Simulation summary

With r2SCANh, we obtain for tetragonal BaLa2ZnTe5 (space group No. 140) a computed direct band gap of 1.00 eV, a calculated density of 6.16 g/cm^3 and an energy above the lowest-energy combination of other phases of 47 meV per atom.
Calculations on GaN3 (space group C2/c) with HSE06 hybrid DFT yield a computed direct band gap of 2.83 eV, a computed band gap with SOC of 2.20 eV, a calculated density of 2.67 g/cm^3 and an energy above the lowest-energy combination of other phases of 880 meV per atom.
With HSE06+D3, we obtain for rhombohedral Zn4AlSbTe4 (space group No. 160) a computed direct band gap of 2.16 eV, a calculated density of 5.52 g/cm^3 and an energy above the lowest-energy combination of other phases of 8 meV per atom.
Calculations on monoclinic RbGaSi7P2 (space group No. 11) with HSE06 hybrid DFT yield a computed direct band gap of 1.18 eV, a calculated density of 2.89 g/cm^3 and an energy above the lowest-energy combination of other phases of 34 meV per atom.
With HSE06 hybrid DFT, we obtain for orthorhombic TcBr3 (space group No. 59) a computed direct band gap of 1.53 eV and a computed band gap with SOC of 1.51 eV.
With HSE06 hybrid DFT, we obtain for monoclinic HgCd2ZnSb4 (space group No. 4) a computed direct band gap of 0.65 eV, a calculated density of 7.17 g/cm^3 and an energy above the lowest-energy combination of other phases of 29 meV per atom.
With r2SCAN+U+rVV10, we obtain for rhombohedral AlMoF6 (space group No. 155) a computed direct band gap of 4.89 eV and a computed band gap with SOC of 4.71 eV.
With HSE06 hybrid DFT, we obtain for triclinic GaCCl6F (space group No. 2) a computed direct band gap of 6.03 eV.
Calculations on triclinic PH7ClF3 (space group No. 1) with HSE06 hybrid DFT yield a computed direct band gap of 6.71 eV.
Calculations on monoclinic NaAgIn2Se4 (space group No. 13) with HSE06 hybrid DFT yield a computed direct band gap of 0.85 eV.
Calculations on hexagonal KNaLiAs (space group No. 186) with HSE06 hybrid DFT yield a computed direct band gap of 0.63 eV.
With HSE06 hybrid DFT, we obtain for La3IrO7 (space group Cmcm) a computed direct band gap of 1.38 eV.
Calculations on KCu2ScB2S6 (space group P-3) with HSE06 hybrid DFT yield a computed direct band gap of 2.77 eV.
Calculations on monoclinic Rb5AlO4 (space group No. 14) with HSE06 hybrid DFT yield a computed direct band gap of 2.98 eV.
With HSE06 hybrid DFT, we obtain for Mg2BeP2 (space group P3m1) a computed direct band gap of 2.71 eV, a calculated density of 2.24 g/cm^3 and an energy above the lowest-energy combination of other phases of 97 meV per atom.
With HSE06+D3, we obtain for BAsO3 (space group P212121) a computed direct band gap of 5.38 eV, a calculated density of 3.48 g/cm^3 and an energy above the lowest-energy combination of other phases of 30 meV per atom.
With HSE06 hybrid DFT, we obtain for monoclinic Pt2GeP2S (space group No. 6) a computed direct band gap of 1.48 eV, a calculated density of 9.29 g/cm^3 and an energy above the lowest-energy combination of other phases of 54 meV per atom.
With HSE06 hybrid DFT, we obtain for monoclinic SnGeSeS (space group No. 11) a computed direct band gap of 1.50 eV.
With HSE06 hybrid DFT, we obtain for rhombohedral Co4Sb9As3 (space group No. 146) a computed direct band gap of 0.73 eV.
Experiment gives NaVO3 (C2/c) a band gap of 3.1 eV (powder, 295 K, diffuse reflectance). Calculations on metamunirite (NaVO3) with HSE06 hybrid DFT yield a computed direct band gap of 4.74 eV.
Calculations on monoclinic MgIn2P12N22 (space group No. 12) with HSE06 hybrid DFT yield a computed direct band gap of 4.40 eV and an energy above the lowest-energy combination of other phases of 7 meV per atom.
With HSE06 hybrid DFT, we obtain for Li2CuVO4 (space group Pmn21) a computed direct band gap of 3.12 eV, a calculated density of 3.64 g/cm^3 and an energy above the lowest-energy combination of other phases of 22 meV per atom.
With r2SCAN+U, we obtain for orthorhombic PbFe2O4 (space group No. 40) a computed direct band gap of 3.14 eV.
Calculations on tetragonal Gd2Y2O4TeF2 (space group No. 139) with HSE06 hybrid DFT yield a computed direct band gap of 3.09 eV, a calculated density of 6.66 g/cm^3 and an energy above the lowest-energy combination of other phases of 33 meV per atom.